r²SCAN+rVV10 shifted to the HSE06 gap predicts that C4H6AgN3 in Pna2_1 has a long-wavelength limit of the optical refractive index n∞ of 1.77, an optical permittivity ε_opt of 3.15, a refractive index n (λ = 589 nm) of 1.80, a long-wavelength birefringence of 0.078, a birefringence Δn at 589 nm of 0.085 and a V-number of 36.
r²SCAN+rVV10 shifted to the HSE06 gap predicts that TlTeS3 in C2/m has a long-wavelength limit of the optical refractive index n∞ of 3.45, an optical permittivity ε_opt of 11.9, a refractive index n (λ = 589 nm) of 4.50, a long-wavelength birefringence of 0.550, a birefringence Δn at 589 nm of 1.453 and a photon energy at which the direct absorption coefficient reaches 1 μm⁻¹ of 1.47 eV.
r²SCAN+rVV10 shifted to the HSE06 gap gives MgH2P2O6·4H2O in P-1 a long-wavelength limit of the optical refractive index n∞ of 1.55, an optical permittivity ε_opt of 2.39, a refractive index n (λ = 589 nm) of 1.56, a long-wavelength birefringence of 0.046, a birefringence Δn at 589 nm of 0.047 and a V-number of 69.
r²SCAN+U shifted to the HSE06 gap gives MgV2O4 in I4_1/a a long-wavelength limit of the optical refractive index n∞ of 2.07, an optical permittivity ε_opt of 4.29, a refractive index n (λ = 589 nm) of 2.18, a long-wavelength birefringence of 0.101, a birefringence Δn at 589 nm of 0.153 and a V-number of 9.0.
r²SCAN+rVV10 shifted to the HSE06 gap predicts that CsSiTe3 in Cc has a long-wavelength limit of the optical refractive index n∞ of 2.71, an optical permittivity ε_opt of 7.37, a refractive index n (λ = 589 nm) of 3.45, a long-wavelength birefringence of 0.513, a birefringence Δn at 589 nm of 1.253 and a photon energy at which the direct absorption coefficient reaches 1 μm⁻¹ of 1.91 eV.
r²SCAN shifted to the HSE06 gap + SOC gives CsSrBi in P4/nmm a long-wavelength limit of the optical refractive index n∞ of 2.62, an optical permittivity ε_opt of 6.88, a refractive index n (λ = 589 nm) of 3.28, a long-wavelength birefringence of 0.006, a birefringence Δn at 589 nm of 0.067 and a photon energy at which the direct absorption coefficient reaches 1 μm⁻¹ of 1.44 eV.
r²SCAN shifted to the HSE06 gap predicts that Sr6CeO8 in Fm-3m has a long-wavelength limit of the optical refractive index n∞ of 1.79, an optical permittivity ε_opt of 3.21, a refractive index n (λ = 589 nm) of 1.82, a V-number of 39, a photon energy at which the direct absorption coefficient reaches 1 μm⁻¹ of 4.98 eV and a calculated offset of the absorption onset above the band gap of 0.38 eV.
r²SCAN+rVV10 shifted to the HSE06 gap predicts that Ga2Te2Se in Cc has a long-wavelength limit of the optical refractive index n∞ of 2.93, an optical permittivity ε_opt of 8.60, a refractive index n (λ = 589 nm) of 3.43, a long-wavelength birefringence of 0.174, a birefringence Δn at 589 nm of 0.362 and a photon energy at which the direct absorption coefficient reaches 1 μm⁻¹ of 1.57 eV.
r²SCAN shifted to the HSE06 gap gives Y2HfSe5 in Pnma a long-wavelength limit of the optical refractive index n∞ of 2.97, an optical permittivity ε_opt of 8.82, a refractive index n (λ = 589 nm) of 3.34, a long-wavelength birefringence of 0.054, a birefringence Δn at 589 nm of 0.080 and a photon energy at which the direct absorption coefficient reaches 1 μm⁻¹ of 2.06 eV.
r²SCAN+U+rVV10 shifted to the HSE06 gap predicts that MgMn3Cl8 in R-3m has a long-wavelength limit of the optical refractive index n∞ of 1.79, an optical permittivity ε_opt of 3.20, a refractive index n (λ = 589 nm) of 1.82, a long-wavelength birefringence of 0.041, a birefringence Δn at 589 nm of 0.044 and a V-number of 43.
r²SCAN shifted to the HSE06 gap predicts that magnesium gallate in R3m has a long-wavelength limit of the optical refractive index n∞ of 1.82, an optical permittivity ε_opt of 3.32, a refractive index n (λ = 589 nm) of 1.85, a long-wavelength birefringence of 0.016, a birefringence Δn at 589 nm of 0.016 and a V-number of 45. When MgGa2O4 (spinel, Fd-3m) is measured, the refractive index is 2 (single crystal, at 300 nm, ellipsometry).
r²SCAN+rVV10 shifted to the HSE06 gap gives NaLi2NpBr8 in P-1 a long-wavelength limit of the optical refractive index n∞ of 2.12, an optical permittivity ε_opt of 4.51, a refractive index n (λ = 589 nm) of 2.05, a long-wavelength birefringence of 0.189, a birefringence Δn at 589 nm of 0.506 and a photon energy at which the direct absorption coefficient reaches 1 μm⁻¹ of 1.25 eV.
r²SCAN shifted to the HSE06 gap predicts that Li4SmEr3Se8 in R-3m has a long-wavelength limit of the optical refractive index n∞ of 2.48, an optical permittivity ε_opt of 6.13, a refractive index n (λ = 589 nm) of 2.65, a long-wavelength birefringence of 0.112, a birefringence Δn at 589 nm of 0.154 and a photon energy at which the direct absorption coefficient reaches 1 μm⁻¹ of 3.45 eV.
r²SCAN shifted to the HSE06 gap + SOC predicts that NaPb2LaSe4 in P2/m has a long-wavelength limit of the optical refractive index n∞ of 3.02, an optical permittivity ε_opt of 9.14, a refractive index n (λ = 589 nm) of 3.66, a long-wavelength birefringence of 0.142, a birefringence Δn at 589 nm of 0.335 and a photon energy at which the direct absorption coefficient reaches 1 μm⁻¹ of 1.71 eV.
r²SCAN+rVV10 shifted to the HSE06 gap gives Tl2InP2S7 in C2/m a long-wavelength limit of the optical refractive index n∞ of 2.47, an optical permittivity ε_opt of 6.09, a refractive index n (λ = 589 nm) of 2.63, a long-wavelength birefringence of 0.132, a birefringence Δn at 589 nm of 0.161 and a photon energy at which the direct absorption coefficient reaches 1 μm⁻¹ of 2.72 eV.
r²SCAN shifted to the HSE06 gap gives KNaSO4 in P-3m1 a long-wavelength limit of the optical refractive index n∞ of 1.54, an optical permittivity ε_opt of 2.37, a refractive index n (λ = 589 nm) of 1.55, a long-wavelength birefringence of 0.014, a birefringence Δn at 589 nm of 0.015 and a V-number of 84. As measured, KNaSO4 (P3m1) has a refractive index of 1.494 (powder, at 589 nm, along c, grain immersion).
r²SCAN+U shifted to the HSE06 gap predicts that NaUSiO5 in C2/c has a long-wavelength limit of the optical refractive index n∞ of 1.81, an optical permittivity ε_opt of 3.27, a refractive index n (λ = 589 nm) of 1.84, a long-wavelength birefringence of 0.085, a birefringence Δn at 589 nm of 0.093 and a V-number of 35.
r²SCAN+rVV10 shifted to the HSE06 gap gives C5H6FN3O3 in P2_1/m a long-wavelength limit of the optical refractive index n∞ of 1.69, an optical permittivity ε_opt of 2.87, a refractive index n (λ = 589 nm) of 1.73, a long-wavelength birefringence of 0.469, a birefringence Δn at 589 nm of 0.525 and a V-number of 25.
r²SCAN+rVV10 shifted to the HSE06 gap predicts that C27H26O5S in P1 has a long-wavelength limit of the optical refractive index n∞ of 1.74, an optical permittivity ε_opt of 3.03, a refractive index n (λ = 589 nm) of 1.78, a long-wavelength birefringence of 0.135, a birefringence Δn at 589 nm of 0.152 and a V-number of 28.
r²SCAN shifted to the HSE06 gap gives Li2YPuO6 in R-3 a long-wavelength limit of the optical refractive index n∞ of 2.17, an optical permittivity ε_opt of 4.70, a refractive index n (λ = 589 nm) of 2.28, a long-wavelength birefringence of 0.034, a birefringence Δn at 589 nm of 0.047 and a V-number of 12.
r²SCAN+rVV10 shifted to the HSE06 gap predicts that KTlBeCl4 in P21/m has a long-wavelength limit of the optical refractive index n∞ of 1.79, an optical permittivity ε_opt of 3.22, a refractive index n (λ = 589 nm) of 1.83, a long-wavelength birefringence of 0.023, a birefringence Δn at 589 nm of 0.025 and a V-number of 34.
r²SCAN+U shifted to the HSE06 gap gives CaCo3(CO3)4 in P1 a long-wavelength limit of the optical refractive index n∞ of 1.75, an optical permittivity ε_opt of 3.05, a refractive index n (λ = 589 nm) of 1.77, a long-wavelength birefringence of 0.198, a birefringence Δn at 589 nm of 0.210 and a V-number of 47.
r²SCAN shifted to the HSE06 gap gives RaAc2PdO5 in P4/mbm a long-wavelength limit of the optical refractive index n∞ of 2.12, an optical permittivity ε_opt of 4.50, a refractive index n (λ = 589 nm) of 2.17, a long-wavelength birefringence of 0.047, a birefringence Δn at 589 nm of 0.057 and a V-number of 30.
r²SCAN shifted to the HSE06 gap predicts that Cs2SrMgF6 in P4/mmm has a long-wavelength limit of the optical refractive index n∞ of 1.50, an optical permittivity ε_opt of 2.24, a refractive index n (λ = 589 nm) of 1.51, a long-wavelength birefringence of 0.006, a birefringence Δn at 589 nm of 0.007 and a V-number of 90.